We ran MACE-MPA-0 (machine-learned potential) on PdPt7Sn [Imm2] and found that its volume is 16 Å³/atom.
When K2LaRuO6 [Fm-3m] is calculated with PBEsol, the Poisson's ratio (Hill average) is 0.326, the longitudinal speed of sound in a polycrystal is 6.188 km/s, the transverse speed of sound in a polycrystal is 3.145 km/s and the elastic Debye temperature is 424.7 K.
We ran HSE06+D3(BJ) on titanium disulphide (TiS2) [R-3m] (4 GPa) (remark: doubtful) and found that its computed band gap is 0.4 eV. When TiS2 (P-3m1) is measured, the band gap is 0.3 eV (give or take 0.1, an indirect gap, at an unstated temperature, by angle-resolved photoemission, on a nearly stoichiometric sample).
When Ni3Pt4Cu [P4/mmm] is calculated with PBEsol, the magnetic moment is 0.4 μB/atom.
We ran r²SCAN on Ca4Pd3PtZn2 [C2] and found that its density is 6.338 g/cm³, its mean distance to the nearest neighbour is 2.744 Å, its lattice constant a is 9.671 Å, its lattice constant b is 5.732 Å, its lattice constant c is 8.465 Å and its β of the conventional cell is 115.9 °.
When hafnium(IV) sulfide (HfS2) [P4_2/nmc] is calculated with PBEsol+SOC, the hole mass (harmonic mean over directions) is 0.345 m_e.
We ran DSH on Ca2SeF2 [P-3m1] and found that its computed smallest direct gap is 5.074 eV.
We ran r²SCAN on SrAgAs [P-6m2] and found that its volume is 25 Å³/atom. Experimentally, SrAgAs (P63/mmc) has a volume of 24.55 Å³/atom (diffraction).
When Pd9AgBi2 [P4/mmm] is calculated with PET-MAD-S 1.6 (machine-learned potential), the bulk modulus is 136 GPa.
We ran MN12-L on MgHg2Be2S5 [I-4m2] and found that its electron effective mass is 0.23 m_e.
When Cr2Ru [Fd-3m] (at 4.5 GPa) is calculated with GAM, the density of states within about 0.2 eV of the Fermi level is 0.820 states/eV per atom.
When CoCu2Al3 [P-3m1] is calculated with HSE06 (remark: doubtful: it includes the strain energy of another functional's geometry), the formation energy is -0.3 eV/atom.
We ran WC on W2PtAl3 [R-3m] (keeping the Ta2PtAl3 lattice) and found that its density of states within about 0.2 eV of the Fermi level is 0.466 states/eV per atom.
We ran PBEsol on CrRu2MgZn [Pmmn] and found that its density is 8.257 g/cm³, its mean distance to the nearest neighbour is 2.561 Å, its lattice constant a is 2.902 Å, its lattice constant b is 16.51 Å, its lattice constant c is 5.773 Å and its mean distance from the Mg site to its 14 nearest neighbours is 2.890 Å.
When W2Mo2S2Te5Se [Cm] (+1.5% equibiaxial strain in (001)) is calculated with HSE06+D3, the longest distance from W to its first shell of neighbours is 2.716 Å and the strain normal to the (001) plane is -1.027 %.
We ran PBEsol+DMFT on Co2PtCu2 [R-3m] (on the lattice of Co2NiCu2) and found that its largest lasting moment of a d shell in the paramagnet is 0.810 μB, its largest instantaneous moment of a d shell is 1.599 μB and its mass enhancement of the quasiparticles is 2.102.
We ran r²SCAN on BaLaTi2O5 [P4/mmm] and found that its bulk modulus is 161 GPa.
We ran r²SCAN on Ga2Al2B3As7 [R3m] (5 GPa) and found that its change in volume is -4.897 %.
When Li4Sr4As3P [Pm] is calculated with PBEsol, the volume is 22 Å³/atom.
We ran HSE06 on Pd5ZnAl2 [Cmmm] and found that its computed band gap is 0.0 eV.
We ran HSE06 on NbO [I-4m2] and found that its density of states within about 0.4 eV of the Fermi level is 0.522 states/eV per atom.
When NiVO4 [C2/m] (+3% [010] uniaxial strain) is calculated with LDA, the magnetic moment is 0.1 μB/atom.
When Mg2LuBiO6 [R3] is calculated with mBJ, the electron effective mass is 0.74 m_e.
We ran PBEsol on RbNaBi2Ti4O12 [Amm2] and found that its formation energy is -2.5 eV/atom.
We ran PBEsol on Sc4RhCu2Ga [R-3m] and found that its density of states within about 0.2 eV of the Fermi level is 0.646 states/eV per atom.
We ran PBEsol on elemental rhodium (Rh) (-1% [110] uniaxial strain) and found that its density of states within about 0.2 eV of the Fermi level is 1.279 states/eV per atom, its mean Fermi velocity is 6.211 10⁵ m/s, its energy relative to the unstrained cell is 2.029 meV/atom and its uniaxial stress, positive in tension is -4.906 GPa.
We ran rev-vdW-DF2 on CdAl2SnO6 [P-3m1] (-2% equibiaxial strain in (0001)) and found that its energy relative to the unstrained cell is 5.689 meV/atom and its mean in-plane stress, positive in tension is -4.378 GPa.
We ran r²SCAN+rVV10 on tantalum(IV) telluride (TaTe2) [P6_3/mmc] and found that its volume is 27 Å³/atom. Experimentally, TaTe2 (C2/m) has a volume of 26.32 Å³/atom (diffraction).
We ran WC on TiPt2Al [P4/mmm] (under biaxial strain of -3% in the (001) plane, other dimensions fixed) and found that its density of states within about 0.2 eV of the Fermi level is 0.549 states/eV per atom and its mean Fermi velocity is 4.187 10⁵ m/s.
We ran r²SCAN on V5W2 [R-3m] and found that its density of states within about 0.2 eV of the Fermi level is 1.204 states/eV per atom.
When C7H6ClNO4S [P-1] is calculated with HSE12, the computed smallest direct gap is 4.053 eV.
When B1 cadmium monoxide (+1% equibiaxial strain in (001)) is calculated with HSE06 (remark: doubtful), the computed smallest direct gap is 2.083 eV. Measurements on CdO (Fm-3m) find a smallest direct gap of 2.26 eV (polycrystal, optical, degenerate n-type, annealed at 900 C, Burstein-shifted, photocurrent spectroscopy).